A Pb substitutional on Sc (Pb_Sc) (site 2 of 2) in CdSc2S4 (I-4) (1 in 10) was studied in PBE, where its lattice parameter a equals 5.826 Å, its lattice constant c equals 11.52 Å, its mean distance between the dopant and its 4 nearest neighbours equals 2.702 Å and its volumetric strain based on volume per atom equals 1.464 %.
Within PBE, a neutral O-site vacancy (V_O) (next to 3 Mg and 1 Zn) in ordered Mg0.5Zn0.5O (P3m1) (36-atom cell) is found to have a computed largest gap near E_F of 1.662 eV and a computed E_gap (HOMO-LUMO) of 1.662 eV. Measurements on Mg0.5Zn0.5O (alloy, P63mc) find a band gap of 4.5 eV (film).
Within RPBE, a (110)-oriented rock-salt ScN surface (Fm-3m) (9.5 Å film) is found to have an electron affinity (EA) of 2.36 eV.
Within r2SCAN+D3(BJ), a freestanding sheet of monoclinic InSe (2 layers) is found to have a hole eff. mass (directional harmonic avg.) of 2.597 m_0.
An Ag substitutional on Si (Ag_Si) (site 2 of 2) in ordered Ge0.25Si0.75O2 (Cmmm) (1 in 6) was studied in LDA (remark: doubtful), where its M_tot per cell equals 0.500 Bohr magnetons and its largest atomic spin magnetic moment equals 0.184 Bohr magnetons.
a (010)-oriented SnPb2Mg3Se6 surface (C2/m) (18.5 Å film) was studied in PBE0@PBE, where its ionization potential equals 4.62 eV.
a (100)-oriented InGa2N3 surface (Cmc2_1) (14.9 Å film) was studied in PBE+D3(BJ), where its electron affinity (EA) equals 4.84 eV.
a (010)-oriented MoMn surface (Cmmm) (4.2 Å film) was studied in PBEsol, where its magnetization M equals 0.50 μB per atom.